First-principles data

potassium gold(III) chloride (#14) was studied in DFT-PBEsol, where its formation energy equals -0.98 eV per atom. Measurements on it find a formation enthalpy of -609 kJ/mol (isoperibol solution calorimetry). Within DFT (r2SCAN), ThK4S4 (#12) is found to have an elastic Debye temperature of 203.1 K.